{"compound": "Ruddlesden–Popper Sr3Ti2O7", "method": "DFT (r2SCAN)", "volume per atom [Å3/atom]": 13.0, "expt.": "volume = 12.92 Å³/atom (diffraction)"}
{"compound": "NaLiTlSb", "space_group": "R3m", "method": "AM05", "remark": "doubtful: it relaxed to a cell whose proportions differ from the given one's by over 8%", "volume per atom [Å3/atom]": 28.1}
{"compound": "orthorhombic Ti2TaVMn", "space_group": "Fmm2, #42", "method": "DFT (r2SCAN)", "remark": "doubtful", "volume per atom [Å3/atom]": 15.2}
{"compound": "AlB2-type NbB2", "method": "DFT (r2SCAN)", "volume per atom [Å3/atom]": 9.2}